PET-MAD-S 1.6 (machine-learned potential) gives orthorhombic TiGeO$_{4}$ [Cmmm, No. 65] (-0.75% axial strain in the [001] direction) a volume of 10 Å³ per atom. rigid-ion Morse (force field) gives tetragonal Cu$_{2}$BaO$_{2}$ [I4$_{1}$/amd, No. 141] (remark: doubtful: it relaxed to a cell whose proportions differ from the given one's by over 8%) a volume of 16 Å³ per atom. When it is measured, the volume is 16.48 Å³/atom (diffraction). HSE06 hybrid DFT gives hexagonal MoWC$_{2}$ [P$\bar{6}$, No. 174] a volume of 11 Å³ per atom. DFT (PBEsol) gives hexagonal CoRhTa [P6$_{3}$/mmc, No. 194] (-1.5% biaxial strain parallel to (0001)) a volume of 13 Å³ per atom. HSE06 hybrid DFT gives trigonal MoNbTa$_{2}$P$_{4}$ [P3m1, No. 156] a volume of 15 Å³ per atom. DFT (PBEsol) gives orthorhombic InMg$_{3}$Ni$_{2}$Rh$_{2}$ [Fmmm, No. 69] (+3% biaxial strain parallel to (100)) a volume of 15 Å³ per atom. DFT (PBEsol) gives Sc3Ni2Ga [P4/mmm] a volume of 16 Å³ per atom. DFT (PBEsol) gives tetragonal In$_{5}$CoLu [P4/mmm, No. 123] a volume of 21 Å³ per atom. HSE06 hybrid DFT predicts that cubic PdPt$_{7}$ [Fm$\bar{3}$m, No. 225] has a volume of 15 Å³ per atom. OFR2 predicts that cubic FeLu$_{3}$Sb [Pm$\bar{3}$m, No. 221] has a volume of 24 Å³ per atom. r2SCAN meta-GGA predicts that tetragonal ZnCuIr$_{2}$ [P4mm, No. 99] has a volume of 13 Å³ per atom. PET-OMat-S (machine-learned potential) predicts that rhombohedral Ga$_{2}$InBP$_{4}$ [R3m, No. 160] has a volume of 20 Å³ per atom.